Simulation summary

Task: estimate the HSE06 result for Ge3HfNb2O9 (P4mm).
Answer: calculated VBM–CBM gap 0.00 eV

Task: estimate the PBE0@PBE result for Sb2S3 (C2/m) (-4.5% uniaxial strain along [100], other dimensions held).
Answer: calculated VBM–CBM gap 1.80 eV
When unstrained Sb2S3 (orthorhombic, Pnma) is measured, the band gap is 1.7 eV (300 K).

Q: What does PBE0 give for cubic strontium titanate?
A: The calculated VBM–CBM gap is 3.98 eV.
In experiments on SrTiO3 (Pm-3m), the band gap is 3.2 eV (298 K).

Q: What does GFN1-xTB (tight binding) give for monoclinic SnGeSi5C5 (Cm) (+1% (001) biaxial strain)?
A: The calculated VBM–CBM gap is 0.00 eV.

Task: estimate the PBE result for HgSiNP (P3m1) (remark: doubtful: the gap is so narrow that the bands may be crossed or inverted).
Answer: calculated VBM–CBM gap 0.07 eV

Task: estimate the PBE result for tetragonal NaGaS2 (I-42d).
Answer: calculated VBM–CBM gap 2.85 eV

Task: estimate the HSE06@PBE result for alpha-quartz silica (P3221) ([0001] axis strained by +2.25%, remaining dimensions unchanged).
Answer: calculated VBM–CBM gap 7.61 eV
In experiments on unstrained SiO2 (quartz, P3121), the band gap is 9.0 eV (approximate).

Task: estimate the vdW-DF-cx result for monoclinic GeTi3O8 (C2).
Answer: calculated VBM–CBM gap 3.52 eV

Task: estimate the GW (G0W0 from PBE) result for rock-salt strontium telluride (+1.6% (001) biaxial strain, out-of-plane dimension fixed).
Answer: calculated VBM–CBM gap 2.78 eV
In experiments on unstrained SrTe (Fm-3m), the smallest direct gap is 3.6 eV (optical spectroscopy).

Q: What does LDA (VWN) give for trigonal Zn2PCl (P3m1) (+3% (0001) biaxial strain)?
A: The calculated VBM–CBM gap is 0.00 eV.

Task: estimate the r²SCAN+rVV10 result for TaC (P63/mmc) (started as wurtzite).
Answer: calculated VBM–CBM gap 0.00 eV

Task: estimate the LDA result for Ge4Si3C (P3m1).
Answer: calculated VBM–CBM gap 0.00 eV